DFT results

| Crystal | Symmetry | Case | experimental value | Functional | Remark | Result |
|---|---|---|---|---|---|---|
| PbTiCl3I3 | P3, #143 | two-dimensional crystal, 1L nanosheet | - | PBE+D3(BJ) | - | electron affinity 5.10 eV |
| Sn3Ge4Si3 | Cm, #8 | Al_Si defect (site 2 of 3), 1 in every 9 substituted | - | DFT (r2SCAN) | - | a 13.75 angstrom; cell length b 4.155 angstrom; c 10.18 angstrom; ⟨dNN⟩ (dopant site, 4-fold coordination) 2.579 angstrom; per-atom volume change ΔV/V0 0.598 % |
| gallium phosphide (GaP) | - | (110) slab, 5.8 Å thick | electron affinity = 3.74 eV ((110) face, photoemission ionisation energy less the band gap) | PBE+D3(BJ) | - | electron affinity 4.94 eV |
| Al2InGaO6 | R3 | - | - | DFT-PBE | doubtful: it includes the strain energy of another functional's geometry | formation energy -2.26 eV per atom |